First-principles data

r²SCAN+rVV10 run on MgZnO2 [Cm] finished: computed bandgap = 2.4 eV [measured: MgZnO2 (alloy, P63mc): band gap = 4.5 eV (film)]
HSE06@PBE run on MgS2 [Pa-3] finished: computed bandgap = 3.5 eV
HSE06@PBE run on AlBN2 [P-4m2], (110)-plane biaxial strain: -2% finished: computed bandgap = 4.3 eV
optB88-vdW run on Ca2PI [R-3m], at 2 GPa finished: computed bandgap = 1.5 eV
B3LYP run on zincblende SiGe finished: computed bandgap = 1.8 eV [measured: Si0.5Ge0.5 (alloy, amorphous): optical gap = 1.43 eV (film, hydrogenated a-Si,Ge:H, about 50 at.% Ge, magnetron sputtered, Tauc plot)]
WC run on rocksalt LiCl finished: computed bandgap = 6.4 eV [measured: band gap = 9.5 eV (approximate, exciton absorption not clearly separated, optical absorption)]
WC run on TiW2 [I4/mmm] finished: computed bandgap = 0.0 eV
hybrid DFT (HSE06) run on CsSnP [P4/nmm] finished: computed bandgap = 1.1 eV
optB86b-vdW run on B2NAs [P-4m2], +2% biaxial strain in the (001) plane finished: computed bandgap = 0.0 eV
PBE0@PBE run on InAlN2 [R-3m] finished: computed bandgap = 3.7 eV [measured: Al0.5In0.5N (alloy, wurtzite, P63mc): optical gap = 2.56 eV (film, sputtered on sapphire, degenerate n-type 10^20-10^21 cm-3, Burstein-Moss shifted)]
GFN1-xTB (tight binding) run on c-BN, (001)-plane biaxial strain: +1.5% finished: computed bandgap = 9.2 eV [measured: unstrained BN (zincblende, F-43m): band gap = 6.4 eV (300 K, indirect)]
GW (G0W0 from PBE) run on HInO2 [Pmn2_1] finished: computed bandgap = 3.6 eV [measured: optical gap = 3.7 eV (at an unstated temperature, by diffuse reflectance, on a powder)]
DFT-PBE run on zincblende BeTe, (001)-plane biaxial strain: -0.8% finished: computed bandgap = 2.9 eV [measured: unstrained BeTe (F-43m): band gap = 2.8 eV (indirect)]
GW (G0W0 from PBE) run on KTaO3 [Pm-3m], -4.5% uniaxial strain along [001] finished: computed bandgap = 3.2 eV [measured: unstrained KTaO3 (perovskite, Pm-3m): band gap = 3.6 eV]
DFT-PBEsol run on zincblende ZnS, (001) plane strained biaxially by +2%, remaining dimensions unchanged finished: computed bandgap = 1.9 eV [measured: unstrained ZnS (cubic, F-43m): band gap = 3.8 eV (single crystal)]
hybrid DFT (HSE06) run on GaAlNAs [P3m1] finished: computed bandgap = 0.0 eV
DFT-PBEsol run on alpha-GeTe [R3m], (0001)-plane biaxial strain: +1.2% finished: computed bandgap = 0.4 eV [measured: unstrained GeTe (R3m): optical gap = 0.5 eV]
GW (G0W0 from PBEsol) run on β-CsCl finished: computed bandgap = 7.5 eV [measured: CsCl (CsCl type, Pm-3m): band gap = 8.3 eV (mostly low-temperature values)]
DFT (LDA) run on SrHBr [P4/nmm] finished: computed bandgap = 3.2 eV
GW (G0W0 from PBE) run on antifluorite Li2Te [Fm-3m], at 3 GPa finished: computed bandgap = 3.5 eV
DFT-PBE run on InP, (111)-plane biaxial strain: +0.75% finished: computed bandgap = 0.5 eV [measured: unstrained InP (zincblende, F-43m): band gap = 1.42 eV (direct)]
DFT (LDA) run on LiAu3 [Pm-3m] finished: computed bandgap = 0.0 eV
GFN1-xTB (tight binding) run on Ge3Si [P-4m2], +1.5% axial strain in the [001] direction (remark: doubtful: the gap is so narrow that the bands may be crossed or inverted) finished: computed bandgap = 0.1 eV
HSE06@PBE run on BAl2As3 [Imm2] finished: computed bandgap = 1.4 eV